defect chalcopyrite ZnGa2Se4 in I-4 / r2SCAN+rVV10 / cohesive energy: 3.41 eV per atom
A15 V3Ge in Pm-3n, cubic / BLYP / spin moment of V: 0.00 μB
Ga2Sn2S5 in Pna21 / B3LYP / calculated least direct gap: 3.15 eV
delafossite CuGaO2 in R-3m / revPBE / highest phonon at Γ with LO-TO splitting: 689 cm⁻¹
FeSi-type PdGa / BLYP / formation energy: -0.52 eV/atom [measured: formation enthalpy -143 kJ/mol (give or take 0.024, by high-temperature direct synthesis calorimetry)]
Na2ZnGe2Se6 in I4/mcm, tetragonal / DFT-PBEsol / formation energy: -0.60 eV/atom
AgTe in Pnma / PBE+D3 / lattice constant a: 19.960 Å / lattice constant b: 8.830 Å / lattice constant c: 4.486 Å [measured: a = 20.1, b = 8.882, c = 4.614 Å (diffraction, on the paper's own axes)]
Sc3CrO6 in R-3, rhombohedral / MS2 / formation energy: -3.37 eV/atom
dicalcium nitride (Ca2N) in R-3m, rhombohedral / r2SCAN+rVV10 / isotropic shear modulus: 16.3 GPa / isotropic Young's modulus: 42.6 GPa / isotropic Poisson's ratio: 0.310 / elastic constant C11: 108 GPa / elastic constant C12: 29.7 GPa / elastic constant C13: 5.9 GPa
B1 potassium chloride / BLYP / TO phonon at Γ: 118 cm⁻¹ [measured: zone-centre TO phonon 143 cm⁻¹ (300 K, absorption spectra)]
Heusler Mn2VGa / r2SCAN+rVV10 / formation energy: -0.32 eV/atom
BaTe4O9 in C2/c, monoclinic / DFT-PBE / calculated least direct gap: 3.14 eV
C14 NbMn2 / AM05 / formation energy: -0.21 eV/atom [measured: formation enthalpy -45.04 kJ/mol, or -0.1556 eV/atom (C14 Laves, MgZn2-type, 298 K, drop isoperibolic calorimetry in Ni bath)]
Bi12GeO20 in I23 / DFT-r2SCAN / elastic constant C66: 25.3 GPa
thallium bismuth sulfide (TlBiS2) in R-3m, rhombohedral / SCAN / lattice constant a: 4.119 Å / lattice constant c: 22.110 Å [measured: a = 4.104, c = 21.93 Å (X-ray diffraction)]
monoclinic chromium trichloride / DFT-HSE06 / spin moment of Cr: 2.77 μB [measured: CrCl3 (hexagonal): ordered moment 2.7 μB (for Cr, neutron diffraction)]
AgPd(IO3)3 in P-1, triclinic / DFT-r2SCAN / formation energy: -0.34 eV/atom
α-cesium chloride in Pm-3m, cubic / BEEF-vdW (remark: without LO-TO splitting) / highest zone-center phonon: 70 cm-1 [measured: CsCl (Pm-3m): highest zone-centre phonon 101 cm⁻¹ (film, far-infrared transmission)]
KAg2SbS3 in P-1, triclinic / HSEsol / formation energy: -0.53 eV/atom
neodymium tetraboride (NdB4) in P4/mbm, tetragonal / LAK / volume: 10.9 Å³/atom [measured: volume 10.56 Å³/atom (diffraction)]
tetragonal CsAuCl3 perovskite / PBE0 / lattice constant a: 7.667 Å / lattice constant c: 11.198 Å [measured: a = 7.49, c = 10.87 Å (tetragonal perovskite superlattice)]
iridarsenite (iridium diarsenide) in P21/c, monoclinic / revPBE / volume: 18.2 Å³/atom [measured: volume 17.34 Å³/atom (diffraction)]
barium chromate (BaCrO4) in Pnma, orthorhombic / revPBE+D3 / volume: 15.8 Å³/atom [measured: volume 15.38 Å³/atom (diffraction)]
marcasite-type chromium diantimonide / DFT (LDA) / calculated least direct gap: 0.25 eV
hexagonal pentatitanium trisilicide / DFT-HSE06 / spin moment of Ti: 0.27 μB
thiospinel manganese thiochromite / vdW-DF2 / longitudinal speed of sound: 5.83 km/s / transverse speed of sound: 3.17 km/s / Debye temperature: 390 K
tetragonal CsPb2Br5 in I4/mcm, tetragonal / rVV10 / elastic constant C33: 22.2 GPa / elastic constant C44: 10.8 GPa / elastic constant C66: 17.1 GPa
cubic barium tin oxide in Pm-3m, cubic / BLYP / bulk modulus: 120 GPa [measured: bulk modulus 145.87 GPa (ceramic, 298 K, 95% dense, derived from measured E and G)]
NaCl-type tin monotelluride / PBE0 / volume: 32.3 Å³/atom [measured: volume 31.55 Å³/atom (diffraction)]
Heusler Rh2MnGe in Fm-3m, cubic / DFT-r2SCAN / lattice constant a: 6.036 Å [measured: a = 5.993 Å (L21, 298 K)]
rock salt barium monoxide / DFT-PBEsol / volume: 20.7 Å³/atom
kyawthuite (bismuth antimonate) / revPBE+D3 (remark: without LO-TO splitting) / highest zone-center phonon: 727 cm-1 [measured: highest zone-centre phonon 783 cm⁻¹ (powder, Raman)]